Ca$_{14}$Ac$_7$P$_6$NI$_{28}$ (P1)
functional: HSE06 hybrid DFT
calculated min. direct gap: 2.46 eV

LaTaO$_4$ (Cmc2$_1$)
functional: r2SCAN meta-GGA
calculated min. direct gap: 3.94 eV

ZnBeF$_4$ (P3$_1$21)
functional: r2SCAN meta-GGA
formation energy from the elements: -2.97 eV atom⁻¹

NaGeP (P6$_3$mc)
functional: r2SCAN meta-GGA
ρ: 3.25 g cm⁻³
decomposition energy (negative if stable): -11 meV/atom
atomization energy per atom: 3.15 eV atom⁻¹

La$_4$Co$_3$AlO$_{12}$ (R$\bar{3}$c)
functional: r2SCAN+U
average volume per atom: 11.1 Å³/atom

Pt2B (Pnnm), (110) surface
functional: r2SCAN meta-GGA
surface formation energy: 1.57 J m⁻²

Re$_4$OsN (P$\bar{6}$m2)
functional: r2SCAN meta-GGA
average volume per atom: 12.9 Å³/atom

Lu$_{15}$AgBi$_{16}$O$_{48}$ (P1)
functional: r2SCANh
formation energy from the elements: -2.39 eV atom⁻¹

SiC (Cmc21)
functional: G₀W₀@r2SCAN
calculated E$_g$^dir (G0W0+SOC): 4.13 eV
calculated E$_g$,dir − E$_g$ (G0W0+SOC): 0.58 eV

Ba$_4$Mn$_2$O$_7$ (Cmce)
functional: r2SCAN meta-GGA
ρ: 6.08 g cm⁻³
decomposition energy (negative if stable): -33 meV/atom
atomization energy per atom: 5.33 eV atom⁻¹

Cu$_2$SiSe$_3$ (Cc), interstitial hydrogen
functional: r2SCAN, against HSE06's band edges
donor ionisation energy (E$_C$ − E$_D$): 0.78 eV
acceptor charge transition level referenced to the VBM: 0.36 eV
min(E$_T$ − E$_V$, E$_C$ − E$_T$) for the deepest defect level: 0.36 eV
formation energy of interstitial H⁺ with the Fermi level at the valence band maximum: 1.32 eV

rock-salt MnO
functional: r2SCAN+U
average volume per atom: 10.9 Å³/atom
lab value: volume = 10.98 Å³/atom (diffraction)